PBE+U gives monoclinic AlCu2GaO4 (space group P2/m, no. 10) an average volume per atom of 11.0 Å³ per atom.
PET-OMat-S (machine-learned potential) predicts that Sm-123 (SmBCO) (-2% biaxial strain in the (001) plane) has an average volume per atom of 13.6 Å³ per atom. As measured, unstrained Ba2SmCu3O7 (Pmmm) has a volume of 13.57 Å³/atom (diffraction).
GGA-PBE predicts that monoclinic BiGePd2 (space group Cm, no. 8) (+0.5% uniaxial strain along [100]) has an average volume per atom of 19.4 Å³ per atom.
RPBE predicts that trigonal Mo2N3V (space group P-3m1, no. 164) (at 1.5 GPa) has an average volume per atom of 9.7 Å³ per atom.
PET-MAD-S 1.6 (machine-learned potential) predicts that trigonal GeMg4O8Si (space group P3m1, no. 156) (-1.6% uniaxial strain along [0001]) has an average volume per atom of 10.6 Å³ per atom.
r²SCAN gives Nb3W2Mo2 (space group Fmm2) an average volume per atom of 16.7 Å³ per atom.
PBE+D3(BJ) gives 1T-titanium diselenide (space group P-3m1, no. 164) an average volume per atom of 20.5 Å³ per atom. Experiment gives it a volume of 21.80 Å³/atom (diffraction).
non-SCC DFTB (tight binding) predicts that α-quartz silicon dioxide (space group P3_221, no. 154) has an average volume per atom of 12.3 Å³ per atom. Experiment gives SiO2 (P3221) a volume of 12.58 Å³/atom (diffraction).
SevenNet-0 (machine-learned potential) predicts that cubic C6Cs2LiMnN6 (space group Fm-3m, no. 225) has an average volume per atom of 19.5 Å³ per atom. Measurements on it find a volume of 18.96 Å³/atom (diffraction).
MACE-MPA-0 (machine-learned potential) gives monoclinic ordered Sn0.75Ge0.25O2 (space group C2/m, no. 12) (-1.5% uniaxial strain along [100]) an average volume per atom of 11.7 Å³ per atom.
PET-OMAD-S (machine-learned potential) gives monoclinic C6Si5Sn (space group Cm, no. 8) (+1.2% biaxial strain in the (001) plane) an average volume per atom of 11.4 Å³ per atom.
GFN1-xTB (tight binding) predicts that trigonal Ag3AuI4 (space group P3m1, no. 156) (-0.5% biaxial strain in the (0001) plane) (remark: doubtful: it relaxed to a cell whose proportions differ from the given one's by over 8%) has an average volume per atom of 33.3 Å³ per atom.
PET-MAD-S 1.6 (machine-learned potential) predicts that hexagonal niobium monocarbide (NbC) (space group P6_3/mmc, no. 194) has an average volume per atom of 13.1 Å³ per atom. When NbC (Fm-3m) is measured, the volume is 11.16 Å³/atom (diffraction).
GGA-PBE predicts that Ge5Si3 (space group P3m1) has an average volume per atom of 22.4 Å³ per atom.
MACE-MPA-0 (machine-learned potential) gives trigonal HfN3Nb2 (space group P-3m1, no. 164) an average volume per atom of 11.2 Å³ per atom.
GGA-PBE predicts that tetragonal CdHgSe4Sn (space group I-4, no. 82) has an average volume per atom of 30.2 Å³ per atom.